We ran GGA-PBEsol on ordered Ge$_{0.5}$Si$_{0.5}$O$_{2}$ (space group Cmmm, orthorhombic) (+1.6% uniaxial strain along [100], other dimensions held) and found that its mean electron mass is 0.33 m_e.

We ran PET-MAD-S 1.6 (machine-learned potential) on N$_{4}$NbZr$_{3}$ (space group Cmmm, orthorhombic) (+2.25% shear strain between [001] and [010]) and found that its lowest optical phonon at the zone centre (negative if imaginary) is -72.46 cm⁻¹.

When AlGa$_{5}$N$_{6}$ (space group P3m1, trigonal) is calculated with PET-OMAD-S (machine-learned potential), the bulk modulus is 186 GPa.

We ran GGA-PBEsol on μ-Co$_{6}$Ta$_{7}$ (+1.5% shear strain between [0001] and [11-20]) and found that its density of states within about 0.4 eV of the Fermi level is 1.021 states/eV per atom, its energy relative to the unstrained cell is 0.853 meV/atom and its shear stress is 1.317 GPa.

We ran LDA on GeTa2C2Sn (space group P3m1) (-0.5% biaxial strain in the (0001) plane) and found that its computed band gap is 0.00 eV.

We ran PBE+U on CoO$_{8}$RbRe$_{2}$ (space group P-3m1, trigonal) and found that its volume is 18.8 Å³/atom.

When CuRuTi$_{2}$ (space group P2$_{1}$/m, monoclinic) is calculated with PET-OMat-S (machine-learned potential), the volume is 14.9 Å³/atom.

When HgPtSb$_{3}$ (space group I4mm, tetragonal) is calculated with LDA (VWN), the density of states within about 0.2 eV of the Fermi level is 0.538 states/eV per atom.

We ran GGA-PBEsol on Al$_{3}$P$_{8}$V$_{3}$ (space group P-6, hexagonal) and found that its energy of formation is -0.07 eV/atom.

We ran PET-OMat-S (machine-learned potential) on cubic perovskite MgO$_{3}$Sn (remark: without LO-TO splitting) and found that its top optical phonon is 753 cm-1.

When Al$_{2}$NP (space group R3m, rhombohedral) (+1.2% biaxial strain in the (0001) plane) is calculated with vdW-DF-cx, the lowest optical phonon at the zone centre (negative if imaginary) is 146.8 cm⁻¹.

We ran GGA-PBE on monoclinic BaBiO$_{3}$ (space group C2/m, monoclinic) and found that its energy relative to the Fm-3m structure is -29.51 meV/atom.

We ran PBE+D3(BJ) on AuSb2 (space group Fm-3m) (remark: doubtful: the k-mesh, or the interpolation on it, may be too coarse) and found that its density of states within about 0.2 eV of the Fermi level is 0.327 states/eV per atom and its mean Fermi velocity is 11.06 10⁵ m/s.

When HfMgSi (space group P6$_{3}$/mmc, hexagonal) is calculated with GGA-PBEsol, the density is 7.372 g/cm³, the mean distance to the nearest neighbour is 2.703 Å, the lattice constant a is 4.440 Å, the lattice constant c is 6.093 Å and the mean distance from the Mg site to its 3 nearest neighbours is 2.563 Å.

We ran PBE+D3(BJ) on ordered In$_{0.5}$Ga$_{0.5}$S (space group R3m, rhombohedral) and found that its bulk modulus is 32 GPa.

We ran PBE0 on Cu$_{2}$GaInO$_{4}$ (space group P-3m1, trigonal) (+2.4% biaxial strain in the (0001) plane, other dimensions held) and found that its computed band gap is 2.23 eV.

When La$_{2}$MnO$_{6}$V (space group P4/mmm, tetragonal) is calculated with GGA-PBE, the lattice constant a is 3.882 Å, the lattice constant c is 7.903 Å, the density is 6.690 g/cm³ and the mean distance to the nearest neighbour is 2.105 Å.

When CoSSb (space group P2$_{1}$3, cubic) (-1.5% uniaxial strain along [001], other dimensions held) is calculated with PBE0 (remark: doubtful: the step to a band edge, which was taken from another method's bands, may not hold here), the computed smallest direct gap is 2.209 eV. Experiment gives unstrained CoSSb (Pbca) a band gap of 0.62 eV (single crystal, 10 K, absorption edge in optical conductivity).

When CuMo (space group R-3m, rhombohedral) is calculated with GGA-PBEsol, the energy of formation is 0.34 eV/atom.

When Al$_{2}$GaInS$_{6}$ (space group R3, rhombohedral) (at 6 GPa) is calculated with GGA-PBEsol, the volume is 17.4 Å³/atom.

When YAlN2 (space group R-3m) is calculated with PET-OMAD-S (machine-learned potential) (remark: without LO-TO splitting), the top optical phonon is 640 cm-1.

We ran LDA on CdZnPBr (space group R3m) (on the lattice of MnZnPBr) and found that its computed band gap is 0.00 eV.

When CoFe$_{2}$Mn (space group P4/mmm, tetragonal) is calculated with PET-OMat-S (machine-learned potential) (remark: without LO-TO splitting), the top optical phonon is 249 cm-1.

When ZrCrO2 (space group P-6) is calculated with GGA-PBE, the energy of formation is -1.82 eV/atom.

When AlCTiW (space group R3m, rhombohedral) is calculated with PW91, the lowest optical phonon at the zone centre (negative if imaginary) is 149.1 cm⁻¹.

We ran PBE0 on SnSi9 (space group I-4m2) and found that its computed smallest direct gap is 1.497 eV.

We ran GGA-PBEsol on Al$_{6}$As$_{2}$PSb$_{3}$ (space group P3m1, trigonal) (+2.25% biaxial strain in the (0001) plane, other dimensions held) and found that its mean distance to the nearest neighbour is 2.540 Å, its shortest distance from As to its first shell of neighbours is 2.481 Å and its longest distance from As to its first shell of neighbours is 2.568 Å.

When LaO$_{7}$RbTa$_{2}$ (space group P4/mmm, tetragonal) (+3% biaxial strain in the (110) plane) is calculated with HSE06@PBE, the computed band gap is 4.02 eV. In experiments on LaO7RbTa2 (P4/mmm), the optical gap is 3.88 eV (roughly, at an unstated temperature, from a Tauc plot, on a powder).

When GeSc$_{2}$Te$_{4}$ (space group I-4m2, tetragonal) is calculated with GGA-PBE (remark: doubtful: the gap is so narrow that the bands may be inverted), the mean electron mass is 0.41 m_e.

We ran PBE+U on La2PbHfO6 (space group R-3) and found that its mean electron mass is 2.15 m_e.

When CdGa$_{2}$GeN$_{4}$ (space group I-4, tetragonal) (+0.75% biaxial strain in the (001) plane) is calculated with WC, the mean electron mass is 0.12 m_e.

We ran optB88-vdW on h-BN (space group P6$_{3}$/mmc, hexagonal) (+3% uniaxial strain along [1-100]) and found that its energy relative to the unstrained cell is 19.98 meV/atom and its uniaxial stress, positive in tension is 23.75 GPa.